Simulation summary

Ta2C (space group P-31m, #162)
functional: PET-OMat-S (machine-learned potential)
cell volume per atom: 14.0 Å^3/atom
measured: Ta2C (P-3m1): volume 13.77 Å³/atom (293 K, diffraction)

InKCl2 (space group R-3m, #166)
functional: PBEsol+D3(BJ)
remark: doubtful: it relaxed to a cell whose proportions differ from the given one's by over 8%
cell volume per atom: 34.6 Å^3/atom

NiLa (space group Cmcm, #63)
functional: PBEsol
cell volume per atom: 21.7 Å^3/atom

delafossite CuFeO2 (space group R-3m)
functional: r2SCAN
cell volume per atom: 11.3 Å^3/atom
measured: volume 11.41 Å³/atom (diffraction)

WCs2Br6 (space group Fm-3m, #225)
functional: r2SCAN
cell volume per atom: 34.7 Å^3/atom
measured: volume 34.34 Å³/atom (diffraction)

PbGe (space group Cm, #8)
functional: HSE03
cell volume per atom: 29.9 Å^3/atom

GaNiHf2 (space group P4/mmm, #123)
functional: r2SCAN
cell volume per atom: 16.8 Å^3/atom

ZrBa2GeO6 (space group Fm-3m, #225)
functional: r2SCAN
cell volume per atom: 13.2 Å^3/atom

SnMnCd (space group P4/nmm, #129)
functional: r²SCAN+rVV10
remark: not the ground state
cell volume per atom: 21.1 Å^3/atom

TiNa2Rb2Se4 (space group C222, #21)
functional: LDA
cell volume per atom: 30.8 Å^3/atom

MnTa (space group Pm-3m, #221)
functional: PET-OMat-S (machine-learned potential)
cell volume per atom: 14.4 Å^3/atom

Nb3FeRh2 (space group P4/mmm)
functional: HSE03
remark: doubtful
cell volume per atom: 15.4 Å^3/atom

BaCO3 (space group C2/m, #12)
functional: PBEsol
cell volume per atom: 15.3 Å^3/atom
measured: BaCO3 (Pnma): volume 15.23 Å³/atom (diffraction)

AlGaInBSb4 (space group Pm, #6)
functional: PET-OMat-S (machine-learned potential)
cell volume per atom: 28.5 Å^3/atom

ZnAu2GeS3Te (space group Cm, #8)
functional: HSE06
cell volume per atom: 23.7 Å^3/atom

Cu4PdSr (space group F-43m, #216)
functional: r2SCAN
cell volume per atom: 15.4 Å^3/atom

TaTlBa2O6 (space group Fm-3m, #225), +0.8% [001] uniaxial strain
functional: r²SCANh
cell volume per atom: 14.9 Å^3/atom

MgCu2GeSSe3 (space group Cm, #8), at 2 GPa
functional: PET-OMat-S (machine-learned potential)
cell volume per atom: 21.6 Å^3/atom

rock-salt ZnO (space group Fm-3m), -0.5% uniaxial strain along [111]
functional: PET-OMat-S (machine-learned potential)
cell volume per atom: 10.2 Å^3/atom
measured: unstrained ZnO (P63mc): volume 11.80 Å³/atom (diffraction)

Na3AuO (space group Pm-3m)
functional: BEEF-vdW
cell volume per atom: 19.9 Å^3/atom

BeCdGe2As4 (space group I-4)
functional: PET-OMat-S (machine-learned potential)
cell volume per atom: 23.2 Å^3/atom

W2Ru2CuAl3 (space group P4mm)
functional: HSE06
cell volume per atom: 14.5 Å^3/atom

ottemannite (Sn2S3) (space group Pnma, #62)
functional: PBEsol
cell volume per atom: 22.9 Å^3/atom
measured: volume 23.28 Å³/atom (diffraction)

Bi3Ga4Sb (space group P-43m, #215)
functional: r2SCAN
cell volume per atom: 31.2 Å^3/atom